| formula | space group | system | theory | result | lab value |
|---|---|---|---|---|---|
| TiCuLaBaO6 | P4/mmm, no. 123 | species: O2, start: crystal | r2SCANh | mass that the first step gives off as O2 1.7 % | - |
| Cs6As2Se7 | P21/m, no. 11 | - | HSE06+D3 | calculated least direct gap 1.96 eV; calculated band gap with spin-orbit coupling 1.86 eV; density 4.39 g/cm³; energy above competing phases 31 meV/atom | - |
| ordered In0.5Ga0.5N (1 0 0) surface | Pna21, no. 33 | - | r2SCAN+rVV10 | surface energy 1.80 J/m2 | - |
| Cd2PbO4 (1 1 1) surface | Pbam, no. 55 | - | r2SCAN | surface energy 0.91 J/m2 | - |
| Si10C10F | P-3m1, no. 164 | - | r2SCAN+rVV10 | density 3.18 g/cm³; energy above competing phases 30 meV/atom; cohesive energy 6.48 eV/atom | - |
| Ag3TiTaS6 | P3 | - | r2SCAN+rVV10 | density 5.40 g/cm³; energy above competing phases 70 meV/atom; cohesive energy 4.49 eV/atom | - |
| Sn2YLuBaSe | Pmmn, no. 59 | - | LDA | net moment 0.00 μB/atom | - |
| AlBe2CuO4 | P-3m1, no. 164 | - | r2SCAN | electronic permittivity by r2SCAN 4.45 | - |
| SnCd6Hg3Li2Te4Se8 | P-4, no. 81 | - | a fit to the RPA's screening (on r2SCAN's bands) | inverse range of the screening 1.14 Å⁻¹ | - |
| CsSe4S5 | P-1, no. 2 | - | HSE06 | calculated band gap 1.52 eV | - |
| TlS | C2/c | - | r2SCAN+rVV10 | energy of formation -0.32 eV/atom | TlS (I4/mcm): formation enthalpy -52.72 kJ/mol, or -0.2732 eV/atom (298 K) |
| ordered Cd0.25Zn0.75Se0.25S0.75 | R3m, no. 160 | - | HSEsol | calculated least direct gap 2.54 eV; density 4.72 g/cm³; energy above competing phases 37 meV/atom | - |
| NiMgP2S6 | P21, no. 4 | - | r2SCAN+rVV10 | energy of formation -0.66 eV/atom | - |
| ZnGe(BO3)2 | R-3 | - | r2SCAN | electronic permittivity by r2SCAN 3.47 | - |
| HgMoO4 | C2/c | (111) surface | r2SCAN | ionization energy 7.69 eV | - |
| ordered In0.5Al0.5P | I-42d, no. 122 | - | HSE06 with spin-orbit coupling where it matters, at 300 K | density-of-states mass of the holes in HSE06 0.96 mₑ | - |
| HgPb7Cs8Br24 (0 1 -1) surface | P-1, no. 2 | - | r2SCAN+rVV10 | surface energy 0.23 J/m2 | - |
| Cu2O (0 8 1) surface | Cmme, no. 67 | - | r2SCAN+U+rVV10 | surface energy 0.85 J/m2 | - |
| Ti2NaO3 | P-3m1, no. 164 | - | r2SCAN | shear modulus 86 GPa; Young's modulus 214 GPa | - |
| RuTh | Cmcm, no. 63 | - | r2SCAN | energy of formation -0.54 eV/atom | formation enthalpy -121.8 kJ/mol (orthorhombic, 298 K) |
| Ti14Na6N21 | P-3, no. 147 | - | r2SCAN | density 4.10 g/cm³; energy above competing phases 40 meV/atom; cohesive energy 5.68 eV/atom; states at Fermi level 0.20 per eV per atom | - |
| Sn2RuBa6 (1 1 1) surface | Fm-3m, no. 225 | - | r2SCAN+rVV10 | surface energy 0.40 J/m2 | - |
| BiNaS2 | C2/m, no. 12 | - | r2SCAN+rVV10 | density 5.31 g/cm³; energy above competing phases 11 meV/atom; cohesive energy 3.33 eV/atom | - |
| 1T-HfSe2 | P-3m1 | - | r2SCAN+rVV10 | density 7.38 g/cm³; energy above competing phases -212 meV/atom; cohesive energy 5.58 eV/atom | density 7.46 g/cm³ |
| Al6Na8Si6O25 | P23, no. 195 | - | HSE06 | calculated least direct gap 2.43 eV | - |
| Zn2Te3O8 | C2/c, no. 15 | - | r2SCAN | energy of formation -1.30 eV/atom | formation enthalpy -1722 kJ/mol (powder, 298.15 K, acid-solution calorimetry in 5 N HCl) |
| Ti2FeCo3GaGe | P3m1 | neutral Fe vacancy | r2SCAN | change of the net moment by a vacancy 2.68 μB | - |
| ordered K0.5Li0.5S2 | C2/c, no. 15 | - | r2SCAN | bulk modulus 11 GPa | - |
| Hf4YN6 | Cmcm, no. 63 | - | r2SCAN | net moment 0.00 μB/atom | - |
| ordered TiRu2Sn0.5Ge0.5 (1 1 0) surface | I41/amd, no. 141 | - | r2SCAN | surface energy 2.28 J/m2 | - |
| Cd6HgTe7 | R3, no. 146 | - | G0W0 with spin-orbit coupling | calculated band gap 1.21 eV | - |
| Tc2Si | I4/mmm, no. 139 | - | r2SCAN | bulk modulus 298 GPa | - |